First-principles data

At the r2SCAN+U level, Mn3(AsO4)2 (I-4) shows a B_0 of 111 GPa.

At the r2SCAN+rVV10 level, marcasite FeS2 (Pnnm) shows a B_0 of 161 GPa. Experiment gives it a bulk modulus of 146.5 GPa (powder, high-pressure X-ray diffraction).

At the r2SCAN+rVV10 level, KSn3As3 (Pnma) shows a B_0 of 23 GPa.

At the GGA-PBEsol level, TaRhP (Pnma) shows a B_0 of 269 GPa.